Computed values

PBEsol run on Np1 S2 [P4/nmm, #129], S-site As (8-fold site), 1/16 substitution finished: substitution energy = 0.1 eV
r²SCAN run on As5 Ga4 In4 P3 [P3m1, #156], neutral In-on-As antisite defect (site 3 of 5), 48 atoms/cell finished: mean outward shift of the defect site's first shell of neighbours = 0.114 Å, largest shift of a host atom = 0.250 Å
PET-OMat-S+D3(BJ) (machine-learned potential) run on Al2 Te5 [C2/m, #12], 2D slab, 1-layer slab finished: cleavage energy = 0.3 J/m²
r²SCAN run on Ag1 F6 Ni1 Rb2 [Fm3̄m, #225], (110) facet, 8.9-Å-thick slab finished: density of states within about 0.2 eV of the Fermi level = 0.108 states/eV per atom, spin polarisation near the Fermi level = 100 %, largest spin moment on one atom = 1.194 μB
r²SCAN run on scheelite strontium tungstate [I4₁/a, #88], W-site Cu, 1/8 substitution finished: net spin moment of the cell = 5 μB, largest spin moment on one atom = 1.094 μB
LDA run on Sn4 Sr3 Zn2 [C2/m, #12] (remark: doubtful: it includes the strain energy of another functional's geometry) finished: energy of formation = -0.5 eV per atom
HSE06 run on Au2 Cu1 Ni3 Sn6 [P3̄m1, #164], neutral Cu-on-Sn antisite defect (site 2 of 3), 36 atoms/cell finished: density of states within about 0.4 eV of the Fermi level = 0.353 states/eV per atom
r²SCAN run on As1 Sc4 Se4 [I4/m, #87] finished: energy of formation = -1.8 eV per atom
HSE06 run on C1 Ge4 Si5 [I4̄, #82] finished: computed widest gap near the Fermi level = 1.165 eV, computed gap between filled and empty levels = 1.165 eV
r²SCAN run on Al2 Ga4 N5 P1 [Cm, #8], P-site C, 1/6 substitution finished: lattice constant a = 12.10 Å, lattice constant b = 3.226 Å, lattice constant c = 7.754 Å, mean distance from the doped site to its 4 nearest neighbours = 1.935 Å, change in volume per atom = -1.730 %
PBEsol run on Hg4 Se1 Te3 [Pmn2₁, #31], Se-site Cl, 1/4 substitution finished: computed gap between filled and empty levels = 0.000 eV
HSE06 run on LuFe4Al8 [I4/mmm] finished: density of states within about 0.4 eV of the Fermi level = 0.325 states/eV per atom, spin polarisation near the Fermi level = -28.24 %, largest spin moment on one atom = 2.529 μB [expt.: ordered moment = 1.3 μB (for Fe)]